Computed values

## TiNbSi4 (titanium niobium silicide) in C2/m, (001) surface plane, 14.3 Å thin film
MS-PBEl results
E_vac − EF: 4.3 eV

## BaZnGe3 (barium zinc germanide) in I4mm, (100) surface plane, 4.7 Å thin film
EV93 results
E_vac − EF: 3.2 eV

## D019 Fe3Ga(10-10) slab in P6_3/mmc, 13.2 Å thin film
DFT-PBEsol results
E_vac − EF: 4.8 eV

## Ni3GaTe2 (nickel gallium telluride), substitutional Sn impurity at the Ga site in a sheet, 25% Sn doping
DFT-HSE06 results
E_vac − EF: 4.5 eV

## WRu2Si (tungsten ruthenium silicide) in P4/mmm, (110) surface plane, 6.0 Å thin film
r2SCAN+SOC results
E_vac − EF: 4.8 eV

## CaCu4Zn4 in I4/m, (101) surface, 15.1 Å film
DFT (LDA) results
E_vac − EF: 4.4 eV

## IrSi in P21/c, (100) surface, 8.4 Å film
r2SCAN+rVV10 results
E_vac − EF: 5.1 eV
measured: IrSi (Pnma): work function 5.08 eV (photoemission in UHV)

## PoSe3(001) slab in Im-3m, 11.7 Å thin film
SCAN+rVV10 results
remark: doubtful
E_vac − EF: 5.2 eV